Computed values

Formula, Space group, Method, Remark, Result, experiment
M'-type lutetium tantalate, -, HSE06, -, "computed smallest direct band-gap energy Eg,dir 6.12 eV; computed band gap with SOC 5.75 eV; computed smallest direct gap including spin–orbit coupling (SOC) 6.06 eV", -
C16H4N2S2F6, P-1, HSE06, -, "computed smallest direct band-gap energy Eg,dir 3.00 eV; computed band gap with SOC 2.94 eV", -
C16H10N4, C2, HSE06, -, "computed smallest direct band-gap energy Eg,dir 3.13 eV; computed band gap with SOC 3.13 eV", -
cubic barium yttrium tantalate, -, GW (G₀W₀@r2SCAN), -, "computed smallest direct band-gap energy Eg,dir 5.53 eV; spectral weight of the quasiparticle peak at the VBM 0.76; Z factor at the conduction band edge 0.83; computed band gap with SOC 5.45 eV; computed smallest direct gap including spin–orbit coupling (SOC) 5.45 eV", "band gap 4.6 eV (powder, diffuse reflectance)"
Rb3KIn2Br6, C2/m, HSE06, -, "computed smallest direct band-gap energy Eg,dir 3.67 eV; computed band gap with SOC 3.61 eV", -
FeCr2SeS3, Imm2, HSE06, -, "computed smallest direct band-gap energy Eg,dir 1.82 eV", -
KSb(CO3)2, C2/c, HSE06, -, "computed smallest direct band-gap energy Eg,dir 5.87 eV; computed band gap with SOC 5.75 eV; computed smallest direct gap including spin–orbit coupling (SOC) 5.79 eV", -
La2Ag2O2TeS, P4mm, HSE06, -, "computed smallest direct band-gap energy Eg,dir 1.97 eV; computed band gap with SOC 1.76 eV; computed smallest direct gap including spin–orbit coupling (SOC) 1.76 eV", -
CeMgTcN3, P2_1/m, HSE06, -, "computed smallest direct band-gap energy Eg,dir 0.98 eV; computed band gap with SOC 0.91 eV", -
MgMn2(BO3)2, R-3, r2SCAN+U, -, "computed smallest direct band-gap energy Eg,dir 4.10 eV", -
AcRuO4Br, C2/m, HSE06, -, "computed smallest direct band-gap energy Eg,dir 2.12 eV", -
TlAg2CuF8, I-4, HSE06, -, "computed smallest direct band-gap energy Eg,dir 1.16 eV; computed band gap with SOC 1.06 eV", -
KLiZnSe2, I-4m2, HSE06, -, "computed smallest direct band-gap energy Eg,dir 2.92 eV; computed band gap with SOC 2.79 eV", -
Ba3AlP3, P2_1/c, HSE06, -, "computed smallest direct band-gap energy Eg,dir 2.02 eV; computed band gap with SOC 1.94 eV", -
RbLaPuCl6, P-31c, HSE06, -, "computed smallest direct band-gap energy Eg,dir 1.67 eV", -
CsCl-type silver fluoride, -, HSE06, -, "computed smallest direct band-gap energy Eg,dir 2.29 eV; computed band gap with SOC 1.18 eV; computed smallest direct gap including spin–orbit coupling (SOC) 2.04 eV", "AgF (Fm-3m): smallest direct gap 4.63 eV (single crystal, direct transition at zone centre); AgF (phase not stated): band gap 2.8 eV (single crystal, indirect)"
FeCrF6, R-3, HSE06, -, "computed smallest direct band-gap energy Eg,dir 3.90 eV", -
C12H12Br2N2Zn, P-1, HSE06, -, "computed smallest direct band-gap energy Eg,dir 4.65 eV; computed band gap with SOC 4.55 eV", -
Rb3Sc(BO3)2, P-3m1, HSE06, -, "computed smallest direct band-gap energy Eg,dir 4.27 eV; computed band gap with SOC 4.27 eV", -
Ba3V2S8, R-3m, HSE06, -, "computed smallest direct band-gap energy Eg,dir 2.37 eV; computed band gap with SOC 2.12 eV", -
AuGaCr4S8, F-43m, HSE06, -, "computed smallest direct band-gap energy Eg,dir 1.55 eV; computed band gap with SOC 1.52 eV", -
LiYCr2O8, I-4m2, HSE06, -, "computed smallest direct band-gap energy Eg,dir 3.45 eV; computed band gap with SOC 3.45 eV", -
Na2C6O6S2Cl4·2H2O, P2_1/c, HSE06, -, "computed smallest direct band-gap energy Eg,dir 4.05 eV; computed band gap with SOC 3.88 eV", -
Ni3PaO6, R3, r2SCAN+U, -, "computed smallest direct band-gap energy Eg,dir 0.51 eV; computed band gap with SOC 0.33 eV", -
BaHfRuO6, P312, HSE06, -, "computed smallest direct band-gap energy Eg,dir 1.29 eV", -
C19H16N2, P-1, HSE06, -, "computed smallest direct band-gap energy Eg,dir 3.35 eV; computed band gap with SOC 3.08 eV", -
Rb2AcOsO6, Fm-3m, HSE06, -, "computed smallest direct band-gap energy Eg,dir 1.17 eV", -
maricite sodium manganese phosphate, -, HSE06, -, "computed smallest direct band-gap energy Eg,dir 5.07 eV", -
Ba2LaVO6, Fm-3m, HSE06, -, "computed smallest direct band-gap energy Eg,dir 2.97 eV; computed band gap with SOC 2.92 eV", -
Ba5Sm8Mn4O21, I4/m, HSE06, 4f levels left out, "computed smallest direct band-gap energy Eg,dir 3.17 eV", -
C9H7ClO2, P2_1/c, HSE06, -, "computed smallest direct band-gap energy Eg,dir 5.80 eV; computed band gap with SOC 5.77 eV", -
cadmium metaphosphate, Pbca, HSE06, -, "computed smallest direct band-gap energy Eg,dir 6.06 eV; computed band gap with SOC 6.06 eV", -